Simulation summary

HSEsol predicts that Cr6GaP [Pm-3] has a theoretical band gap of 0.00 eV.
r2SCAN meta-GGA predicts that Cs4MgCdGe2 (cesium magnesium cadmium germanide) [C2/m, No. 12] has a mean electron mass of 0.45 m_e.
PET-MAD-S 1.6 (machine-learned potential) gives In3Al2N2P3 [R3m, No. 160] (remark: without LO-TO splitting) a top optical phonon of 710 cm-1.
GGA-PBEsol gives Pd4Ag intermetallic [R-3m, No. 166] a density of states within about 0.2 eV of the Fermi level of 1.630 states/eV per atom.
HSE06 hybrid DFT gives LaFe2C2 (lanthanum iron carbide) [I4/mmm, No. 139] a volume of 12.2 Å³/atom.
GGA-PBEsol gives Ga2Al3As4Sb [Imm2, No. 44] a bulk modulus of 67 GPa.
SOGGA11 gives InGa2AlP4 (indium gallium aluminum phosphide) [P-42m, No. 111] a theoretical smallest direct gap of 1.067 eV.
r2SCAN meta-GGA predicts that Zn4ScAlO7 (zinc scandium aluminum oxide) [P63/mmc, No. 194] has a density of 5.021 g/cm³, a mean distance to the nearest neighbour of 1.950 Å, a lattice constant a of 3.224 Å, a lattice constant c of 32.73 Å and a mean distance from the Sc site to its 6 nearest neighbours of 2.132 Å. In the lab, it shows a = 3.243, c = 32.55 Å ((1,4)-type).
GGA-PBEsol predicts that BaLa2Nb2O9 (barium lanthanum niobium oxide) [I4/mmm, No. 139] (+1% [100] uniaxial strain) has a volume of 14.0 Å³/atom.
r2SCAN meta-GGA predicts that Mg2GeSn3O6 [Cm, No. 8] (using the Mg2CdSn3O6 cell parameters) has a hole mass (harmonic mean over directions) of 2.542 m_e.
DFT-LDA gives Sr2CoZnO2S2 [P3m1] a largest spin moment on one atom of 2.288 μB.
r2SCAN meta-GGA predicts that palmierite-type Sr3V2O8 ((10-10)-plane biaxial strain: -1%) has a volume of 14.0 Å³/atom. In the lab, unstrained Sr3V2O8 (R-3m) shows a volume of 14.10 Å³/atom (diffraction).
GGA-PBEsol gives Ba2AgSbO6 [I4/m, No. 87] (-2.4% [001] uniaxial strain) a volume of 14.2 Å³/atom.
GGA-PBEsol predicts that AuCuZn2 intermetallic [Pmmn, No. 59] ((001)-plane biaxial strain: -0.8%) (remark: without LO-TO splitting) has a top optical phonon of 210 cm-1.
HSEsol gives V3Ru3Ga2 [R3m] a theoretical band gap of 0.00 eV.
WC predicts that Nb2VMn3 intermetallic [P63/mmc, No. 194] (all spins aligned parallel) has a density of states within about 0.4 eV of the Fermi level of 1.333 states/eV per atom and a spin polarisation near the Fermi level of 12.44 %.